{"compound": "Sc3VO4Cl4", "space_group": "Fmm2", "method": "HSE12", "remark": "doubtful", "hole eff. mass (directional harmonic avg.) [mₑ]": 4.109}
{"compound": "Ag2CO3", "space_group": "P21/m", "system": "at 10 GPa", "method": "r²SCAN", "V/N [Å3/atom]": 11.0, "lab value": "Ag2CO3 (P21/m) at ambient pressure: volume 12.57 Å³/atom (diffraction)"}